{"compound": "trigonal Al2InN4Sc", "space_group": "P3m1", "system": "-3% uniaxial strain parallel to [0001]", "method": "PBE0", "calculated Eg^dir [eV]": 3.756}
{"compound": "rhombohedral AsSbSeTe2", "space_group": "R3m", "method": "HSE06+D3(BJ)", "calculated Eg^dir [eV]": 0.303}
{"compound": "CdSiCl6", "space_group": "R-3", "method": "DFT-PBEsol", "calculated Eg^dir [eV]": 2.459}
{"compound": "trigonal BiBrHI", "space_group": "P3m1", "method": "HSE06+D3(BJ)", "calculated Eg^dir [eV]": 1.555}
{"compound": "rhombohedral dibismuth tritelluride", "system": "+2.4% uniaxial strain parallel to [0001]", "observed": "unstrained Bi2Te3 (R-3m): smallest direct gap = 0.18 eV", "method": "DFT-r2SCAN", "calculated Eg^dir [eV]": 0.838}
{"compound": "monoclinic C10H24N2O4", "space_group": "C2/m", "method": "RS-DDH", "calculated Eg^dir [eV]": 7.792}
{"compound": "monoclinic C12H8AgN5O3", "space_group": "C2", "method": "HISS+SOC", "calculated Eg^dir [eV]": 3.800}
{"compound": "cubic Ba2MgO6U", "space_group": "Fm-3m", "system": "biaxially strained by +1% in the (111) plane", "method": "DFT-HSE06", "calculated Eg^dir [eV]": 3.937}
{"compound": "trigonal Cd3Mg3S4Se2", "space_group": "P3m1", "method": "DFT-HSE06", "calculated Eg^dir [eV]": 2.359, "reciprocal of the direction-averaged inverse hole effective mass [m0]": 0.519}
{"compound": "triclinic OSe3Te", "space_group": "P1", "system": "under 4 GPa", "method": "RS-DDH", "calculated Eg^dir [eV]": 1.383}
{"compound": "CdI2-type nickel(IV) oxide", "system": "-0.8% uniaxial strain parallel to [1-100]", "method": "HSE06+D3", "calculated Eg^dir [eV]": 2.883, "elastic strain energy [meV per atom]": 0.785, "σ (uniaxial, tension positive) [GPa]": -3.043}
{"compound": "scheelite-type BaMoO4", "space_group": "I41/a", "system": "-3% biaxial strain in the (001) plane", "observed": "BaMoO4 (I41/a): optical gap = 4.43 eV (at an unstated temperature, by optical absorption, on a single crystal)", "method": "B3PW91", "calculated Eg^dir [eV]": 6.095}